DFT results

At the SevenNet-0 (machine-learned potential) level, BeZn3S2Se2 (space group R3m) shows a K0 of 68 GPa.

At the optB88-vdW level, the (11-20) surface plane of Pt2CuZn (space group R-3m) (film thickness 5.5 Å) (remark: doubtful: it includes the strain energy of another functional's geometry) shows a surface energy of 1.78 J/m2.

According to r2SCAN+D3(BJ), Pb_Al (next to 1 In and 3 Se) in ordered In0.25Ga0.5Al0.25Se (space group P3m1) (substituted fraction x = 1/6) (remark: doubtful) has a net spin magnetisation per cell of 0.125 μB and a largest on-site spin moment of 0.017 μB.

At the CAM-B3LYP level, neutral V_O (next to 1 Mg and 5 Zn) in ordered Mg0.5Zn0.5O (space group P2/m) (32-atom supercell) shows a calculated largest Eg near the Fermi energy of 5.068 eV and a calculated gap between the highest occupied and lowest unoccupied levels of 5.068 eV. Experimentally, Mg0.5Zn0.5O (alloy, P63mc) has a band gap of 4.5 eV (film).

At the MACE-MPA-0 (machine-learned potential) level, the (100) surface plane of RhSbO4 (space group I4_1md) (film thickness 9.8 Å) shows a surface energy of 0.77 J/m2.

According to GGA-PBEsol, Cd_Ge in Fe13Ge3 (space group Pm-3m) (substituted fraction x = 1/6) has a N(E) within ~0.4 eV of EF of 0.958 states/eV per atom, a spin polarization near the Fermi level of -11.55 %, a net spin magnetisation per cell of 52.33 μB and a largest on-site spin moment of 2.485 μB.

At the r²SCAN level, Pb_Ag in AgH3NBr (space group P2_1/m) (substituted fraction x = 1/8) shows a unit cell dimension a of 4.270 Å, a b-axis lattice constant of 5.969 Å, a unit-cell parameter c of 6.978 Å, a mean separation between the doped site and its nearest neighbour (NN) of 2.557 Å and a relative change in volume per atom of 4.425 %.

At the SevenNet-0 (machine-learned potential) level, SrS3 (space group Aea2) (remark: doubtful: it relaxed to a cell whose proportions differ from the given one's by over 8%) shows an atomic volume of 26.2 Å³/atom.

According to DFT-LDA, GeSiC3 (space group Imm2) (remark: doubtful: it includes the strain energy of another functional's geometry) has a formation enthalpy of 0.48 eV/atom.

According to r²SCAN, the (001) surface plane of Ta2Cr (space group I4/mmm) (film thickness 4.8 Å) has a N(E) within ~0.2 eV of EF of 0.736 states/eV per atom.

At the PBEsol+DMFT level, CoInAgCu2 (space group Cmcm) shows a calculated band gap of 0.00 eV.

At the PET-MAD-S 1.6 (machine-learned potential) level, Sn3Ge4 (space group C2/m) shows a lowest ω_opt(Γ) (< 0 if imaginary) of 42.29 1/cm.

At the GGA-PBEsol level, neutral V_Mg in ordered K0.5Na0.5MgBi (space group P4mm) (24-atom host supercell, chemical potentials taken from the elemental phases) shows an E_form of 1.98 eV.

At the r²SCAN level, Mg_Ag (4-fold site) in Ba2Ag3GaAl4 (space group P-4m2) (8.33% Mg substitution) shows a unit cell dimension a of 4.568 Å, a unit-cell parameter c of 11.33 Å, an average nearest-neighbor distance at the 4-coordinate dopant site of 2.835 Å and a relative change in volume per atom of 0.736 %.

According to HSE, ordered Cd0.5Hg0.5Se0.75Te0.25 (space group P3m1) has a calculated largest Eg near the Fermi energy of 0.285 eV and a calculated gap between the highest occupied and lowest unoccupied levels of 0.285 eV.

At the HSE level, the (100) surface of RbAuSe (space group Cmcm) (13.5 Å film) shows a calculated band gap of 2.57 eV.

At the GGA-PBEsol level, In_Au in NbAu2 (space group P6/mmm) (substituted fraction x = 1/18) shows a N(E) within ~0.4 eV of EF of 0.542 states/eV per atom.

According to GGA-PBEsol, PuCoAl (space group P-62m) (remark: doubtful) has a unit cell dimension a of 6.590 Å and a unit-cell parameter c of 3.942 Å.

At the GGA-PBEsol level, Ni substituting for Ge in Cr3Ge (space group Pm-3n) (1 in 8) shows a N(E) within ~0.4 eV of EF of 0.752 states/eV per atom.

At the HSE level, Ca_Na (7-fold site) in Na2PdS2 (space group Cmc2_1) (substituted fraction x = 1/12) (remark: doubtful: it includes the strain energy of another functional's geometry) shows an energy of substitution of -0.90 eV.

At the GGA-PBEsol level, Ga5Al7 (space group C2/m) (remark: without LO-TO splitting) shows a maximum zone-center phonon frequency (no LO-TO splitting) of 270 1/cm.

At the HSE level, the (110) surface of CaYPt2 (space group Amm2) (10.0 Å film) shows a N(E) within ~0.2 eV of EF of 0.397 states/eV per atom.

According to GGA-PBEsol, K2ThAu2Te4 (space group C2/m) (remark: without LO-TO splitting) has a maximum zone-center phonon frequency (no LO-TO splitting) of 153 1/cm.

At the GGA-PBEsol level, a neutral Ir interstitial in Ir4Cu3O12 (space group Im-3) (38-atom cell) shows a N(E) within ~0.4 eV of EF of 0.652 states/eV per atom.